DFT results

HSE06 hybrid DFT gives monoclinic Pb2SiGe3 [Cm] (2 GPa) an electronic DOS in a window of about ±0.2 eV centered on the Fermi energy of 0.026 states/eV per atom. DFT (PBEsol) predicts that SrSc2HfO6 [R-3] has a B0 of 104 GPa. B3LYP gives hexagonal lithium zinc phosphide [P6_3mc] a calculated bandgap energy of 2.5 eV. As measured, LiZnP (half-Heusler, F-43m) has a band gap of 2.04 eV. r2SCAN meta-GGA gives MnP-type tungsten phosphide (-2% strain applied along the [100] axis) an electrical resistivity at 300 K of 40 μΩ-cm. Measurements on unstrained WP (orthorhombic MnP-type (B31), Pnma) find a resistivity of 40 μΩ cm (single crystal, 295 K, four-probe resistivity). HSE06 hybrid DFT gives Nb2WB6 [R-3m] (remark: doubtful: the cell and its end members may not have kept one structure) an excess enthalpy over a mechanical mixture of P6/mmm NbB2 and P6/mmm WB2 of -2.718 meV/atom. PET-OMAD-S (machine-learned potential) predicts that tetragonal SrLi2Te2 [I4/mmm] has a lowest zone-center optical phonon frequency (negative if imaginary) of 66.85 cm^-1. DFT (PBEsol) gives rhombohedral Sc2OSeF2 [R-3m] an elastic Debye temperature θD of 480.0 K. HSE06 hybrid DFT predicts that Mg2RhIn3 [R-3m] has an electronic DOS in a window of about ±0.4 eV centered on the Fermi energy of 0.285 states/eV per atom and a highest Γ-point phonon frequency of the simulation cell of 252.1 cm^-1. PET-OMat-S (machine-learned potential) predicts that rhombohedral Ga7P5As2 [R3m] has a B0 of 71 GPa. DFT (PBEsol) predicts that trigonal potassium hexafluorobismuthate [P312] has a VRH shear modulus G of 3.54 GPa, an E_VRH of 9.43 GPa, an elastic stiffness c11 of 10.20 GPa, an elastic stiffness c12 of 6.56 GPa and an elastic stiffness c13 of 10.36 GPa. HSE06 hybrid DFT predicts that Ga2GeSe [I-42d] (at 2 GPa) has an a-axis length of 5.689 Å, a length of lattice vector c of 11.50 Å, a ρ of 5.192 g/cm3, a mean nearest-neighbour distance of 2.442 Å, a shortest center-to-vertex distance in the Se coordination polyhedron of 2.539 Å and a first-shell Se bond distance (max.) of 2.539 Å. DFT (PBEsol) gives tetragonal Pd2Ni [I4/mmm] an electronic DOS in a window of about ±0.2 eV centered on the Fermi energy of 1.523 states/eV per atom, a Fermi-surface average of vF of 2.893 10⁵ m/s, a near-EF spin polarization of -68.91 %, a VRH shear modulus G of 76.09 GPa, an E_VRH of 203.3 GPa and an elastic stiffness c11 of 310.6 GPa. DFT (PBEsol) predicts that Pb3HgS2Se2 [R3m] (remark: doubtful) has a conduction-band effective mass of 0.21 m₀. r2SCAN meta-GGA gives Mo3Sn [P4/mmm] (on the lattice of Ta3Sn) a basal-plane ρλ of 8.152 10⁻¹⁶ Ω m² and an out-of-plane (c-axis) ρλ product of 9.616 10⁻¹⁶ Ω m². r2SCAN+rVV10 predicts that trigonal TiZrSeTe3 [P3m1] (lattice fixed to that of TiMoSeTe3) has a mean nearest-neighbour distance of 2.730 Å and an average nearest-neighbor distance at the 6-coordinate Zr site of 2.761 Å. DFT-LDA predicts that orthorhombic Mg2ZnTe3 [Cmc2_1] has a calculated bandgap energy of 1.9 eV. HSE06 hybrid DFT gives hexagonal ScRh3B2 [P6/mmm] an electronic DOS in a window of about ±0.2 eV centered on the Fermi energy of 0.282 states/eV per atom, a VRH shear modulus G of 118.8 GPa, an E_VRH of 306.4 GPa, an elastic stiffness c11 of 398.2 GPa, an elastic stiffness c12 of 144.8 GPa and an elastic stiffness c13 of 181.9 GPa. r2SCAN meta-GGA predicts that orthorhombic Zn2CdO3 [Cmc2_1] has an average nearest-neighbor distance around Cd (CN = 4) of 2.208 Å. HSE06 hybrid DFT gives TiWAl [Cmcm] (remark: without LO-TO splitting) a highest phonon wavenumber at q = 0 (without LO–TO splitting) of 360 cm^-1. DFT-LDA gives tetragonal MgGa2SnN4 [I-42m] a formation energy per atom of -0.8 eV per atom. AM05 predicts that rhombohedral MgCd4S3Te2 [R3m] has a calculated bandgap energy of 0.2 eV. r2SCAN meta-GGA gives IrPt2 [P-3m1] a formation energy per atom of 0.1 eV per atom. mBEEF gives tetragonal Ta3In [P4/mmm] (under biaxial strain of -2.4% in the (100) plane) a cell volume per atom of 18 A^3/atom. DFT (PBEsol) gives monoclinic Ag2CdSiSe3Te [Cm] a VRH shear modulus G of 15.06 GPa, an E_VRH of 41.19 GPa, a Poisson's ratio from the Hill-averaged bulk and shear moduli of 0.367, a longitudinal sound velocity vl (polycrystalline) of 3.550 km/s and a transverse acoustic velocity vT in polycrystalline form of 1.625 km/s. MVS gives L12 FePt3 (remark: not the ground state) an electronic DOS in a window of about ±0.2 eV centered on the Fermi energy of 0.589 states/eV per atom, a Fermi-surface average of vF of 4.581 10⁵ m/s, a near-EF spin polarization of -54.50 % and a largest on-site spin moment of 3.516 Bohr magnetons. As measured, it has an ordered moment of 3.3 μB (for Fe). Tersoff (force field) gives Ge5Si3 [R3m] a lowest zone-center optical phonon frequency (negative if imaginary) of 79.32 cm^-1. PET-OMAD-S (machine-learned potential) predicts that B5N3PAs [Imm2] (+4.5% biaxial strain in the (100) plane, other dimensions held) has a ΔE vs. the undeformed cell of 57.47 meV/atom and a half-trace of the in-plane stress tensor (compression negative) of 22.63 GPa. r2SCAN meta-GGA gives LaPd2GeSi [I4mm] (on the lattice of LaCu2GeSi) a lowest zone-center optical phonon frequency (negative if imaginary) of 108.7 cm^-1. PET-OMat-S (machine-learned potential) predicts that monoclinic RbNa2Sc3Se6 [Cm] has a B0 of 40 GPa. r2SCAN meta-GGA gives monoclinic La3Y3InGa2Ge3 [C2] a calculated bandgap energy of 0.0 eV. optB88-vdW predicts that tetragonal beryllia [I4/m] has a calculated Eg (direct) of 6.482 eV. Experimentally, BeO (wurtzite, P63mc) has a band gap of 10.6 eV. DFT (PBEsol) gives tetragonal MoIrGeSi [P4mm] a ρ0λ averaged over transport directions of 7.918 10⁻¹⁶ Ω m², a basal-plane ρλ of 7.596 10⁻¹⁶ Ω m², an out-of-plane (c-axis) ρλ product of 8.650 10⁻¹⁶ Ω m², a Poisson's ratio from the Hill-averaged bulk and shear moduli of 0.398, a longitudinal sound velocity vl (polycrystalline) of 5.118 km/s and a transverse acoustic velocity vT in polycrystalline form of 2.108 km/s.